Compound & Symmetry & Case & Theory & Result & observed \\
\hline
Ca4Ag4Te4I3Cl & Cm & - & rev-vdW-DF2 & formation enthalpy -1.20 eV atom⁻¹ & - \\
BaCu$_4$As$_2$ & R-3m, no. 166 & - & PET-OMAD-S (machine-learned potential) & volume 17.4 Å³ per atom & volume 18.09 Å³/atom (diffraction) \\
CrCoGe & P6$_3$/mmc, no. 194 & point defect Si$_\text{Ge}$, 1 out of 12 & PBEsol+DMFT & largest local d moment surviving at long times in the paramagnet 2.899 Bohr magnetons; max. instantaneous d moment 3.286 Bohr magnetons & - \\
La$_2$NBi & P4/nmm, no. 129 & (100) facet, 7.2 Å thin film & DFT-r2SCAN & DOS near E$_F$ (about ±0.2 eV) 0.261 states/eV per atom & - \\